Calculated properties

the Boltzmann equation for a metal (r2SCAN, scaled by Ziman's formula, with PBEsol's spin-orbit correction) run on PdPtAl4 in P4/mmm, spin-orbit: if heavy finished: resistivity due to phonon scattering at 77 K, calculated with Ziman's formula = 1.23 μΩ cm
GW (G₀W₀@r2SCAN) run on Co2Al4O9 in C2/m finished: computed VBM–CBM gap = 3.27 eV
r2SCAN+rVV10 run on NaBC in P63/mmc finished: B0 = 145 GPa
r2SCAN+rVV10 run on InAsSe in Pnma finished: E_f = -0.41 eV/atom
Boltzmann equation in PET-MAD, on a structure that the potential relaxed and DFT didn't run on RbCuHgSiTe4 in P31, temperature: 300 finished: orientationally averaged κph at T = 300 K from the BTE with MLIP force constants = 0.38 W m⁻¹ K⁻¹, highest principal lattice thermal conductivity at 300 K from the Peierls–Boltzmann equation with a machine-learned force field = 0.39 W m⁻¹ K⁻¹, smallest eigenvalue of κ_lat (ML potential, phonon BTE, T = 300 K) = 0.38 W m⁻¹ K⁻¹, highest-to-lowest directional ratio of lattice thermal conductivity κl at 300 K obtained by solving the BTE with a machine learning potential (MLP) = 1.04, orientation-averaged phonon thermal conductivity at 300 K excluding phonon-isotope scattering (BTE with MLIP force constants) = 0.38 W m⁻¹ K⁻¹, average fractional linewidth Γ/ω at T = 300 K from the phonon BTE with an ML potential = 6.48 %
r2SCAN+rVV10 run on BaDyAuSe3 in Cmcm finished: E_f = -1.76 eV/atom
DFT-r2SCAN run on LaAlTeO6 in P-6c2, temperature: 300 finished: c-axis κ_lat at 300 K from first-principles Boltzmann transport (r²SCAN) = 11.31 W m⁻¹ K⁻¹
DFT-r2SCAN run on SrBe3O4 in P-62c finished: density ρ = 3.65 g/cm^3, ΔE vs. competing phases = -10 meV atom⁻¹, E_coh = 6.06 eV/atom
DFT-r2SCAN run on YGaH in Cmcm finished: B0 = 78 GPa
r2SCAN+rVV10 run on TlPF6 in P63/mmc finished: E_f = -2.74 eV/atom
perturbation theory (r2SCAN) run on Mg3ZnSb4 in P21, temperature: 300, bands: hse06, carriers: electrons, doping: 19 finished: electronic dielectric constant supplied to AMSET = 14.3
DFT-r2SCAN run on SrLu2O4 in Cmcm finished: B0 = 139 GPa
Boltzmann equation in the hybrid HSE06 run on La4O4(SeO3)Se in P-1, temperature: 300 finished: mean phonon thermal conductivity at 300 K from Boltzmann transport with the HSE06 hybrid functional = 1.06 W m⁻¹ K⁻¹, lowest principal lattice thermal conductivity (LTC) at 300 K from an HSE06 phonon BTE calculation = 0.64 W m⁻¹ K⁻¹, ratio of maximum to minimum directional lattice thermal conductivity at 300 K from the Boltzmann transport equation with HSE06 = 2.02, mean fractional phonon linewidth ⟨Γ/ω⟩ at T = 300 K from HSE06 = 6.5 %, off-diagonal share of the phonon thermal conductivity at 300 K calculated with HSE06 = 43 %
r2SCAN+U+rVV10 run on VMoO5 in P4/n finished: maximum local moment m_max = 0.67 μ_B, net magnetization = 0.00 T, FM stabilisation energy against the most favourable competing order = -8 meV per magnetic atom; vs expt.: ordered moment 0.41 μB (for V, 2 K, neutron powder diffraction)
r2SCAN's bands fitted to HSE06's (with spin-orbit coupling) run on Tl2CuZnScTe4 in R3m, temperature: 600, bands: hse06, carriers: holes, doping: 19 finished: input bandgap (HSE06+SOC) = 0.53 eV
DFT-r2SCAN run on ordered Hf0.25Ti0.75N in Pm-3m finished: G-modulus = 190 GPa, Young's modulus E = 468 GPa
DFT-PBEsol run on Ca4LaIr in I4/m finished: V/N = 35.9 A^3/atom
DFT-r2SCAN run on V3CoBe3B2 in P-62m, spin-orbit: if heavy finished: ω_log = 30.9 meV, clean-limit λL (r2SCAN, SOC-corrected where applicable) = 85 nm, coherence length ξ of the defect-free superconductor from r2SCAN, with any correction for spin-orbit interaction = 27 nm, superconducting gap variation across the Fermi surface (r2SCAN, SOC-corrected where applicable) = 68 %, electron–phonon coupling constant times mean square phonon energy (r2SCAN, including any spin–orbit correction) = 888 meV²
DFT-r2SCAN run on InSn4 in P6/mmm finished: G-modulus = 20 GPa, Young's modulus E = 52 GPa
DFT-PBEsol run on ReB in P-6m2, (11-21) surface finished: work function φ = 4.33 eV
DFT-r2SCAN run on YSnGeSi6O in R-3m finished: E_f = -0.65 eV/atom
r2SCAN+rVV10 run on Ca2AgBiTe4 in P2/m finished: E_f = -0.95 eV/atom
DFT-r2SCAN run on Pt2Be2In in I4/mmm finished: V/N = 14.4 A^3/atom
DFT-r2SCAN run on Nb3W in Cmmm finished: density ρ = 11.02 g/cm^3, ΔE vs. competing phases = 23 meV atom⁻¹, E_coh = 6.82 eV/atom, electronic DOS g(EF) = 1.07 per eV per atom
anisotropic Eliashberg theory in r2SCAN run on NiCu3 in Pm-3m finished: superconducting transition temperature from anisotropic Eliashberg theory in r2SCAN, including any correction for spin-orbit coupling = 0.0 K
r2SCAN+rVV10 run on ordered Ba1.5Sr1.5Ag2Te7 in P-3, (01-11) surface (remark: perhaps lowered by a distortion) finished: γ_surf = 0.49 J m-2
Boltzmann equation in PET-MAD, on a structure that the potential relaxed and DFT didn't run on SrThAsP in P21/c, temperature: 300, grain: 50 finished: relative coherence contribution to the lattice thermal conductivity at 300 K (BTE, machine-learned potential) = 4.01 %, τ_4ph⁻¹/τ_tot⁻¹ for heat-carrying phonons at T = 300 K (machine-learned potential, Boltzmann equation) = 7.0 %, cutoff MFP giving half of the total lattice thermal conductivity at 300 K by the BTE with a machine-learned force field = 51.1 nm, κ_lat (a axis, 300 K, MLIP-BTE) = 4.20 W m⁻¹ K⁻¹, κ_lat along the b axis at 300 K from the phonon Boltzmann equation with a machine-learned potential = 4.67 W m⁻¹ K⁻¹, lattice contribution to the c-axis thermal conductivity at 300 K from Boltzmann transport theory with a machine learning potential (MLP) = 4.31 W m⁻¹ K⁻¹
r2SCAN+rVV10 run on WMo2S6 in Cmcm, temperature: 300 finished: LTC in the direction of easiest heat flow at 300 K from the phonon Boltzmann equation at the r2SCAN level = 69.86 W m⁻¹ K⁻¹, Tr(κL)/3 of the isotopically pure material at 300 K (BTE, r2SCAN functional) = 51.81 W m⁻¹ K⁻¹, four-phonon (4ph) share of scattering among the phonons responsible for heat transport at 300 K from the Peierls–Boltzmann equation in r2SCAN = 1.6 %, Λ at κ_cum/κL = 0.5 (r2SCAN phonon BTE, 300 K) = 180.2 nm, r2SCAN-BTE κl ∥ a at 300 K = 67.66 W m⁻¹ K⁻¹, κph(300 K) parallel to b from the Peierls–Boltzmann equation at the r²SCAN level = 69.86 W m⁻¹ K⁻¹
HSE06 with spin-orbit coupling run on BiSbAsTe3SI in R3m finished: overall weight of one spin axis in the CB-edge spin texture with the HSE06 hybrid functional = 50 %, valley splitting Δv of the valence band edge at the HSE06 level = 0.000 meV, offset of the smallest direct gap above the band gap from the HSE06 hybrid functional with spin-orbit interaction = 0.00 eV
r2SCAN, of the electrons alone, at long wavelengths run on PbSnGe2Te4 in R3m finished: n_max − n_min = 0.345, optical refractive index = 5.900
DFT-r2SCAN run on Cu3Ge in I4/mmm finished: spin polarization of the current (negative for minority spin) = 0.00 %, min. plasma freq. over all directions = 6.27 eV, maximum directional plasma frequency ωp,max = 7.44 eV, resistivity scaling figure of merit ρ0 × λ = 9.7 10⁻¹⁶ Ω m², ρ0λ along the optimal transport axis = 9.0 10⁻¹⁶ Ω m², product of bulk resistivity and mean free path along the least favourable axis = 11.4 10⁻¹⁶ Ω m²
HSE06+D3 run on Ga16W2O24Se3S in Pm finished: computed VBM–CBM gap = 2.17 eV